titanium(III) nitride / PBE0 / Debye temperature (ΘD): 962 K [experiment: Debye temperature = 636 K (rock-salt (B1))]
CdCl2-type nickelous iodide / r²SCAN+U+rVV10 / lattice parameter a: 3.948 Å / lattice parameter c: 19.915 Å [experiment: a = 3.927 Å (CdCl2 type)]
ε-Cu3Sn (space group No. 63) / r2SCAN meta-GGA / crystal cohesive energy: 3.71 eV per atom
calcium metagermanate perovskite (space group No. 62) / vdW-DF3-opt2 / rigidity modulus μ of the isotropic aggregate: 105 GPa / isotropic Young's modulus: 263 GPa / ν (polycrystalline): 0.253 / elastic modulus C11: 299 GPa / elastic modulus C12: 111 GPa / elastic modulus C13: 106 GPa [experiment: shear modulus = 109.5 GPa (ultrasonic interferometry with synchrotron X-rays)]
Sr2SnS3F2 (space group No. 62) / BEEF-vdW / ΔHf: -2.3 eV per atom
InGaO3 II, on the r2SCAN structure / G0W0@PBE / calculated direct band gap: 3.57 eV [experiment: InGaO3 (β-Ga2O3 type, C2/m): band gap = 3.3 eV (approximate)]
magnesite (magnesium carbonate) (space group No. 167) / HSEsol / lattice parameter a: 4.607 Å / lattice parameter c: 14.846 Å [experiment: a = 4.633, c = 15.018 Å (powder XRD)]
calcite calcium carbonate / r2SCAN meta-GGA / rigidity modulus μ of the isotropic aggregate: 33.4 GPa / isotropic Young's modulus: 88.4 GPa / ν (polycrystalline): 0.323 / elastic modulus C11: 160 GPa / elastic modulus C12: 66.0 GPa / elastic modulus C13: 60.7 GPa [experiment: shear modulus = 32 GPa (calcite, 298 K, polycrystalline average), Young's modulus = 84 GPa (calcite, polycrystal, quasi-isotropic average), Poisson's ratio = 0.32 (calcite), C11 = 137 GPa (calcite, single crystal), C12 = 57.9 GPa (Brillouin spectroscopy), C13 = 50.8 GPa (calcite, single crystal)]
Y5Sn3 (space group No. 193) / r²SCAN0 / ΔHf: -0.9 eV per atom [experiment: formation enthalpy = -582.4 kJ/mol (calorimetry)]
Y-211 (Y-211) / PBE0 (remark: in its own antiferromagnetic order) / magnetic moment: 0.0 Bohr magnetons per atom
zinc-blende InAs (space group F-43m) / BLYP / lattice parameter a: 6.315 Å [experiment: a = 6.048 Å (zincblende, 298 K)]
LaCuOSe (space group P4/nmm) / AM05 / calculated direct band gap: 1.44 eV [experiment: band gap = 2.8 eV (direct)]
Ca5(PO4)3F (space group P63/m) / DFT (PBEsol) / ΔHf: -3.1 eV per atom [experiment: formation enthalpy = -1640.7 kcal/mol (fluoroapatite, 298 K, oxide melt calorimetry)]
Heusler Mn2VGa (space group Fm-3m) / SCAN / lattice parameter a: 6.017 Å [experiment: a = 5.905 Å (polycrystal, X-ray diffraction)]
bismuth selenide iodide (space group No. 62) / r²SCAN-L / calculated E_gap: 1.8 eV [experiment: band gap = 1.29 eV (powder, diffuse reflectance)]
dicerium trioxide (space group No. 164) / rVV10 / atomic volume: 16 Å3/atom [experiment: Ce2O3 (P321): volume = 15.80 Å³/atom (diffraction)]
Y3Sc2Al3O12 garnet / optB86b-vdW / ΔHf: -3.6 eV per atom
HfAg (space group P4/nmm) / AM05 / lattice parameter a: 3.393 Å / lattice parameter c: 6.521 Å
ytterbium hexaboride (space group No. 221) / DFT (PBE) / lattice parameter a: 4.123 Å [experiment: a = 4.144 Å (CaB6 type)]
gray As (space group R-3m) / r2SCAN meta-GGA (remark: it relaxed far from the starting structure) / isotropic Young's modulus: 33.2 GPa / ν (polycrystalline): 0.227 / elastic modulus C12: 20.5 GPa / elastic modulus C13: 7.0 GPa / elastic modulus C33: 6.6 GPa / elastic modulus C44: 1.8 GPa [experiment: Young's modulus = 75.8 GPa, C12 = 19.7 GPa (α-As), C13 = 64.3 GPa (trigonal, single crystal, 298 K), C33 = 58.7 GPa (single crystal, ultrasonic pulse echo), C44 = 22.5 GPa (trigonal, single crystal, 298 K)]
perovskite potassium zinc trifluoride, on the r2SCAN structure / r²SCAN with independent particles and HSE06's gap, at long wavelengths / RI: 1.48 / refractive index anisotropy (Δn): 0.000 [experiment: refractive index = 1.53 (at 589 nm)]
HfB2O5 (space group P21/c) / HSE06, corrected for spin-orbit coupling / calculated E_gap: 6.3 eV
sperrylite (platinum diarsenide) / SCAN / elastic modulus C33: 350 GPa / elastic modulus C44: 85.0 GPa / elastic modulus C66: 85.0 GPa
cobalt monoboride (space group No. 62) / PET-OMATPES (a learned potential that was trained on r²SCAN), at its own relaxed structure and not DFT's / ΔHf: -0.3 eV per atom